| formula | symmetry | system | method | remark | result | expt. |
|---|---|---|---|---|---|---|
| AgCu8(10-11) surface | No. 148 | 3.8 Å thick | DFT-r2SCAN | - | γ_surf 1.81 J/m^2 | - |
| MgAuZn2 | I4/mmm | - | PET-MAD-S 1.6 (machine-learned potential) | - | arithmetic mean of the Voigt and Reuss shear moduli 22.76 GPa; Young's modulus (Voigt–Reuss–Hill average) 62.38 GPa; elastic tensor component C11 113.9 GPa; elastic tensor component C12 83.43 GPa; elastic tensor component C13 64.83 GPa; elastic tensor component C33 85.98 GPa | - |
| monazite-type calcium sulfate | - | - | optB86b-vdW | - | computed maximum gap around the Fermi energy 6.243 eV; computed highest occupied to lowest unoccupied eigenvalue gap 6.243 eV | - |
| PtSi2 | Pnnm | (110) surface, 12.3 Å film | DFT-HSE06 | - | work function φ 4.64 eV | - |
| Cd4Mg2S2SeTe3 | No. 5 | - | DFT (LDA) | - | formation energy per atom -0.62 eV per atom | - |
| O6PtRa2Sr | No. 225 | - | DFT-PBEsol | - | atomic volume 15.8 Å³/atom | - |
| WTiC2 | P31m | (10-10) surface, 14.8 Å film | DFT (LDA) | doubtful: it includes the strain energy of another functional's geometry | γ_surf 1.88 J/m^2 | - |
| Al3Co4Hf | No. 123 | Zr at the Hf position (Zr_Hf), substitution level 1/4 | PBEsol+DMFT | - | largest paramagnetic-state d-shell local moment at long times 0.235 μB; largest instantaneous d-electron local moment 1.373 μB | - |
| Co2Ga3RhZr3(10-10) surface | No. 189 | 18.0 Å thick | PET-OMat-S (machine-learned potential) | - | γ_surf 1.89 J/m^2 | - |
| α-SnS | Pnma | Ca substituting for Sn, 1 in 16 | evGW0@PBEsol | - | computed maximum gap around the Fermi energy 1.271 eV; computed highest occupied to lowest unoccupied eigenvalue gap 1.271 eV | undoped SnS (Pnma): band gap 1.1 eV |
| ordered In0.2Al0.8P0.8As0.2(100) surface | No. 44 | 7.9 Å thick | r²SCAN+D4 | - | computed band gap 1.50 eV | - |
| PPdRu | No. 216 | Au at the Pd position (Au_Pd), substitution level 1/8 | DFT-PBEsol | - | DOS within ~0.4 eV of EF 0.398 states/eV per atom | - |
| ordered NbW0.5Mo0.5Se4 | No. 1 | neutral Se vacancy (V_Se) (site 5 of 8), 24-atom host supercell, chemical potentials taken from the elemental phases | DFT-HSE06 | doubtful: it includes the strain energy of another functional's geometry | formation energy 2.51 eV | - |
| CaSnO3 | R-3 | - | r²SCAN+rVV10 | - | computed maximum gap around the Fermi energy 3.789 eV; computed highest occupied to lowest unoccupied eigenvalue gap 3.789 eV | band gap 4.4 eV (powder, optical absorption) |
| CaGa2Pt2 | - | (100)-oriented slab, about 8 Å thick, orientation given in the ordered crystal's axes, with europium in place of the outermost calcium | DFT-PBEsol | - | DOS within ~0.2 eV of EF 0.696 states/eV per atom; spin polarization P close to the Fermi level 32.29 %; maximum spin magnetic moment on a single atom 6.803 μB | - |
| beta-zinc molybdate | - | Re at the Zn position (Re_Zn), substitution level 1/4 | DFT-r2SCAN | - | total spin magnetic moment of the cell 1 μB | - |